Computed values

We ran PET-OMat-S+D3(BJ) (machine-learned potential) on tetragonal AlInN₄Sc₂ (space group P4/mmm, no. 123) and found that its elastic constant C44 is 137.3 GPa, its Poisson's ratio (Hill average) is 0.211, its longitudinal speed of sound in a polycrystal is 8.281 km/s, its transverse speed of sound in a polycrystal is 5.012 km/s and its elastic Debye temperature is 741.2 K.
We ran SevenNet-l3i5 (machine-learned potential) on monoclinic ordered CdSe₀.₅Te₀.₅ (space group P2, no. 3) and found that its bulk modulus is 46 GPa.
When trigonal Ag₃CoCu₂Sn₆ (space group P3̄m1, no. 164) is calculated with LDA, the volume is 19.3 Å³ per atom.
When AsIn is calculated with GFN1-xTB (tight binding), the shear modulus (Hill average) is 13.86 GPa, the Young's modulus (Hill average) is 38.19 GPa, the elastic constant C11 is 63.33 GPa, the elastic constant C12 is 46.30 GPa, the elastic constant C44 is 19.21 GPa and the Poisson's ratio (Hill average) is 0.378. Measurements on it find a shear modulus of 28 GPa, a Young's modulus of 74 GPa, a C11 of 83.3 GPa (cubic ZnS structure), a C12 of 45.26 GPa, a C44 of 39.6 GPa and a Poisson's ratio of 0.28 (polycrystal).
We ran r2SCAN+rVV10 on tetragonal FeMnPt₂ (space group I4̄m2, no. 119) (-1.5% uniaxial strain along [001]) and found that its net magnetic moment is 0.15 μB per atom.
We ran PBE on cubic ordered InSb₀.₇₅P₀.₂₅ (space group P4̄3m, no. 215) and found that its formation energy is -0.12 eV per atom.
When MgCu3O4 (space group P4mm) is calculated with rev-vdW-DF2, the density is 4.700 g/cm³, the mean distance to the nearest neighbour is 1.952 Å, the lattice constant a is 3.860 Å, the lattice constant c is 6.614 Å and the mean distance from the Cu site to its 4 nearest neighbours is 1.951 Å.
We ran r²SCAN on trigonal Ag₃In (space group P3̄m1, no. 164) (-2.4% biaxial strain in the (0001) plane) and found that its energy relative to the unstrained cell is 10.79 meV/atom and its mean in-plane stress, positive in tension is -4.009 GPa.